Simulation summary

compound	symmetry	system	functional	remark	result	lab value
Cs2Sn2Cl3Br3	P4mm	-	HSE06@PBE	-	computed direct gap E_g,dir 1.106 eV	CsSnCl1.5Br1.5 (alloy, Pm-3m): band gap 2.26 eV (diffuse reflectance)
MgO	P63mc, #186	-	WC	doubtful: it includes the strain energy of another functional's geometry	formation energy -2.64 eV atom⁻¹	MgO (NaCl type, Fm-3m): formation enthalpy -601.7 kJ/mol (298 K)
Ag4Li2O3	P-3m1, #164	-	PBE+D3(BJ)	-	unit-cell edge length a 3.082 angstrom; lattice parameter c 13.65 angstrom; density 7.298 g/cm3; mean nearest-neighbour (NN) spacing 2.170 angstrom	-
TaZrHf2O8	Amm2, #38	-	MACE-MPA-0 (machine-learned potential)	-	volume 11.2 Å³ per atom	-
Zr2TaCo2Si3	Cmc21	+1.6% biaxial strain in the (001) plane	PBEsol	-	electronic DOS in a window of about ±0.4 eV centered on the Fermi energy 0.651 states/eV per atom; E_strain 8.868 meV/atom; avg. in-plane stress (+ = tension) 5.893 GPa	-
Au3CuSn4	P2/m	-0.8% biaxial strain in the (010) plane	r2SCAN	-	volume 21.8 Å³ per atom	-
ordered Ga0.5Al0.5N	P3m1, #156	-	PBEsol	doubtful: it includes the strain energy of another functional's geometry	formation energy -1.19 eV atom⁻¹	-
ordered Hf0.25Zr0.75C	C2/m, #12	-3% (010) biaxial strain	RPBE	-	volume 12.6 Å³ per atom	-
GeS	R3m, #160	-	PBE	-	volume 21.0 Å³ per atom	GeS (Pnma): volume 20.48 Å³/atom (diffraction)
ordered Ba0.5Ca0.5NbO3	P4/mmm, #123	-	SevenNet-0 (machine-learned potential)	-	bulk modulus B 171 GPa	-
Mn2SbP2	P63/mmc, #194	-	rev-vdW-DF2	-	formation energy -0.01 eV atom⁻¹	-
TiNbPb2O6	P4/mmm, #123	under biaxial strain of +3.6% in the (110) plane, other dimensions fixed	PBEsol	doubtful: the k-mesh, or the interpolation on it, may be too coarse	electronic DOS in a window of about ±0.2 eV centered on the Fermi energy 0.261 states/eV per atom	-
Ag2CuAl9	P4/mmm	+2.4% biaxial strain in the (001) plane	PBEsol	-	volume 16.4 Å³ per atom	-
Al3As2Sb	Cm, #8	+2% (001) biaxial strain	HSE06@PBE	-	computed band gap 1.75 eV	-
cubic TiBaO3	Pm-3m, #221	+1% (001) biaxial strain	PBE	-	density 5.828 g/cm3; mean nearest-neighbour (NN) spacing 2.187 angstrom; shortest Ba–neighbor distance in the first coordination shell 2.856 angstrom; longest Ba bond length in the first coordination shell 2.880 angstrom; (001) out-of-plane strain -0.712 %	unstrained TiBaO3 (cubic perovskite, Pm-3m): density 6 g/cm³
MoNbV2O8	Cmmm, #65	-	PBE	-	unit-cell edge length a 6.631 angstrom; unit cell dimension b 6.763 angstrom; density 5.329 g/cm3; mean nearest-neighbour (NN) spacing 1.970 angstrom; shortest O–neighbor distance in the first coordination shell 1.956 angstrom; longest O bond length in the first coordination shell 2.037 angstrom	-
ordered Zn0.5Hg0.5Se0.5Te0.5	P3m1, #156	-	WC	-	formation energy -0.25 eV atom⁻¹	-
wurtzite ZnO	P63mc	-3% biaxial strain in the (0001) plane	PET-MAD-S 1.6 (machine-learned potential)	without LO-TO splitting	highest-frequency Γ mode without LO–TO splitting 573 1/cm	unstrained ZnO (P63mc): highest zone-centre phonon 551.7 cm⁻¹ (single crystal, 10 K, inelastic neutron scattering)
VZrN2	R-3m, #166	P = 8 GPa	r2SCAN	-	electronic DOS in a window of about ±0.2 eV centered on the Fermi energy 0.466 states/eV per atom; average band velocity magnitude at E_F 4.465 10⁵ m/s	-
ordered Ge0.5Si0.5O2	Cmmm, #65	same cell size and shape as SnSiO4	HSE06	-	computed band gap 2.94 eV	-
NbTaSe5	Cm, #8	-	MACE-MPA-0 (machine-learned potential)	doubtful: it relaxed to a cell whose proportions differ from the given one's by over 8%	volume 31.6 Å³ per atom	-
Sc2BiTiO6	R3, #146	-	CHGNet 0.3.0 (machine-learned potential)	-	polycrystalline shear modulus in the Voigt-Reuss-Hill approximation 34.40 GPa; Young's modulus E in the Hill approximation 94.53 GPa; elastic tensor component C11 182.0 GPa; elastic tensor component C12 116.3 GPa; elastic tensor component C13 97.88 GPa; elastic tensor component C33 149.2 GPa	-
bcc Fe	Im-3m	+1.2% uniaxial strain along [001]	EAM (force field)	-	E_strain 0.724 meV/atom; uniaxial tensile stress (negative in compression) 1.696 GPa	-
hcp Co	P63/mmc	-	r2SCAN	-	electronic DOS in a window of about ±0.2 eV centered on the Fermi energy 0.792 states/eV per atom; average band velocity magnitude at E_F 3.962 10⁵ m/s; spin polarization P close to the Fermi level -68.55 %; largest single-site spin moment (m_max) 1.896 Bohr magnetons	ordered moment 1.72 μB (for Co, 0 K, neutron diffraction)